DFT results

[PBE+rVV10L] MoN in I4/mmm: volume = 12 Å^3/atom [experiment: MoN (P63mc): volume = 10.01 Å³/atom (diffraction)]
[LDA (VWN)] hcp Y, -1.5% uniaxial strain along [11-20]: DOS near EF (about ±0.2 eV) = 2.039 states/eV per atom, average electron speed at the Fermi level = 2.495 10⁵ m/s